| Compound | Symmetry | System | Functional | Remark | Result | expt. |
|---|---|---|---|---|---|---|
| Ca3Mg2SrBa6 | Imm2 | - | PBEsol | - | average nearest-neighbor distance around Mg (CN = 8) 3.802 Å | - |
| Cu3AgNi | Imm2 | (001) plane strained biaxially by -3% | r2SCAN | - | distance from Ag to its farthest first-shell neighbor 3.040 Å | - |
| metallic silver | - | (110) plane strained biaxially by +1.5% | SCC-DFTB (tight binding) | - | mean atomic volume 19.5 Å³/atom | unstrained Ag (Fm-3m): volume 17.05 Å³/atom (293 K, diffraction) |
| ordered Sr0.5Ca0.5S | R-3m | (10-10) plane strained biaxially by +1% | AM05 | - | strain energy per atom 1.667 meV/atom; mean in-plane stress (negative in compression) 1.063 GPa | - |
| Mo4InC2As | P-6m2 | on the lattice of V4InC2As | r2SCAN | - | ρ(300 K) 51.8 uOhm cm | - |
| SrBa2NP | P4/mmm | - | r2SCAN | without LO-TO splitting | highest Γ-point phonon frequency 171 cm-1 | - |
| B4N2PAs | P3m1 | - | HSE06 | - | mean atomic volume 9.1 Å³/atom | - |
| MnBa2TeO6 | Fm-3m | - | HSE06 | not the ground state | cell length a 8.220 Å; ρ_calc 6.617 g/cm3; nearest-neighbor distance averaged over all atoms 2.150 Å; shortest Mn–neighbor distance in the first coordination shell 2.181 Å; distance from Mn to its farthest first-shell neighbor 2.181 Å | a = 8.226 Å (diffraction) |
| ScHf3Ti2 | P-62m | - | PBEsol | - | electronic density of states near the Fermi level (within about 0.2 eV) 0.838 states/eV per atom; isotropic shear modulus μ (Hill approximation) 54.34 GPa; Young's modulus E in the Hill approximation 138.6 GPa; C11 175.5 GPa; C12 64.11 GPa; C13 64.79 GPa | - |
| In2S3 | R-3c | -3% biaxial strain in the (11-20) plane | HSE06 | - | ε_zz (z normal to the (11-20) plane) 3.097 % | - |
| NbFeF6 | Fm-3m | (001) plane strained biaxially by +1% | PBEsol | - | electronic density of states near the Fermi level (within about 0.2 eV) 0.618 states/eV per atom; electron spin polarization in an energy window around E_F -100 %; largest single-site spin moment (m_max) 3.440 μB; strain energy per atom 2.007 meV/atom; mean in-plane stress (negative in compression) 1.859 GPa | - |
| InAl3PAsSb2 | Amm2 | - | HSE06 | - | mean atomic volume 26.6 Å³/atom | - |
| MoTaAs2 | Imm2 | (100) plane strained biaxially by +1% | r2SCAN | - | cell length a 3.348 Å; unit cell dimension b 3.463 Å; c 11.70 Å; ρ_calc 10.45 g/cm3; nearest-neighbor distance averaged over all atoms 2.586 Å; shortest As–neighbor distance in the first coordination shell 2.574 Å | - |
| ZnAuNiSr | R3m | - | LDA | - | electronic density of states near the Fermi level (within about 0.2 eV) 0.436 states/eV per atom; average Fermi velocity 5.488 10⁵ m/s | - |
| InSrCsBr6 | P312 | - | r2SCAN | - | E_f -1.84 eV atom⁻¹ | - |
| CdAuLaGe2 | I-4m2 | - | PBEsol | - | E_f -0.53 eV atom⁻¹ | - |
| Y6C3Se2S | C2/m | pressurized to 1.5 GPa | vdW-DF3-opt1 | - | mean atomic volume 19.0 Å³/atom | - |
| GaKTe2 | I4/mcm | - | SevenNet-0 (machine-learned potential) | - | maximum zone-centre vibrational frequency of the computational cell 201.2 cm-1 | - |
| RbPBr6 | C2/m | (001) plane strained biaxially by +1.5% | PBEsol | - | mean atomic volume 34.3 Å³/atom | - |
| TiPdAu | I4mm | -1.5% biaxial strain in the (110) plane, other dimensions held | r2SCAN | without LO-TO splitting | highest Γ-point phonon frequency 231 cm-1 | - |
| K6B2AsP3 | P1 | - | SevenNet-l3i5 (machine-learned potential) | - | mean atomic volume 30.5 Å³/atom | - |
| SrBa2As2 | P-3m1 | (0001) plane strained biaxially by -1.5% | HSE06 | without LO-TO splitting | highest Γ-point phonon frequency 149 cm-1 | - |
| YMg6Sr | P4/mmm | - | LDA | - | mean atomic volume 25.9 Å³/atom | - |
| ZrScN2 | P4/mmm | uniaxially strained by -0.5% along [110] | HISS | - | calculated band-gap energy 0.00 eV | - |
| AlPtCa | P4/nmm | - | AM05 | - | electronic density of states near the Fermi level (within about 0.2 eV) 0.511 states/eV per atom | - |
| Mg2KBO3Br2 | R32 | - | r²SCAN+D3(BJ) | doubtful: it includes the strain energy of another functional's geometry | E_f -2.54 eV atom⁻¹ | - |
| BaPdZnAs2 | I-4m2 | - | PBEsol | - | ρλ along the c-axis 23.71 10⁻¹⁶ Ω m² | - |
| BiAuNaRb | Ama2 | - | r2SCAN | doubtful | one-third of the trace of the high-frequency dielectric tensor 9.514; polarization-averaged long-wavelength refractive index 3.084 | - |
| Sr2PtH4 | I4/mmm | - | BLYP+D3(BJ)-ATM | - | calculated direct band gap 1.421 eV | - |
| SnAl2ZnP4 | I-42m | - | HSE06 | without LO-TO splitting | highest Γ-point phonon frequency 429 cm-1 | - |
| Fe5W3 | P4/mmm | - | AM05+SOC | - | total magnetic moment per atom 1.18 μ_B/atom | - |
| CuCdLa2 | P4/mmm | - | PET-OMat-S (machine-learned potential) | - | lowest q = 0 optical phonon frequency ν_opt (minus sign if imaginary) 64.84 cm-1 | - |